CdI2-type HfS2, at 1 GPa
functional: rVV10
theoretical Eg: 0.88 eV
lab value: HfS2 (P-3m1): band gap 2.06 eV (an indirect gap, at 20 K, by optical transmittance and thermoreflectance, on a single crystal)

ZrAl2N2 (C2/m, monoclinic)
functional: r2SCAN+rVV10
electronic density of states near the Fermi level (within about 0.4 eV): 0.239 states/eV per atom

SrCu2In5 (C2/m)
functional: MACE-MPA-0 (machine-learned potential)
heat of formation: -0.18 eV atom⁻¹

AlCsTe2 (C2/c, monoclinic)
functional: r2SCAN
mean Al–neighbor distance (4 nearest neighbors): 2.629 angstrom

NiWO4 (P2/c), -3% biaxial strain in the (100) plane
functional: r2SCAN
remark: not the ground state
average volume per atom: 10.3 Å³/atom
lab value: unstrained NiWO4 (P2/c): volume 10.65 Å³/atom (diffraction)

AlMoNb4 (P4/mmm, tetragonal)
functional: PBEsol
remark: without LO-TO splitting
highest optical phonon frequency at Γ: 326 1/cm

Sc2PC (R-3m)
functional: PBEsol
average volume per atom: 15.1 Å³/atom

AlSi3C3N (Pm, monoclinic)
functional: r2SCAN
heat of formation: -0.64 eV atom⁻¹